Simulation summary

hexagonal gallium(II) telluride by PBE+D3(BJ) (remark: doubtful: the gap is so narrow that the bands may be crossed or inverted) => calculated band gap 0.03 eV [experimental value: GaTe (P63/mmc): smallest direct gap 1.45 eV (film, optical transmission)]
Na2SrPbS4 (I-42m, No. 121) by r²SCAN => volume 26.0 Å³ per atom
Ti3Nb3Al2C4 (P3m1, No. 156) by GGA-PBE => energy of formation -0.73 eV per atom
NbVSi2 (Immm) by PET-MAD-S 1.6 (machine-learned potential) => lowest optical phonon at the zone centre (negative if imaginary) -85.70 cm⁻¹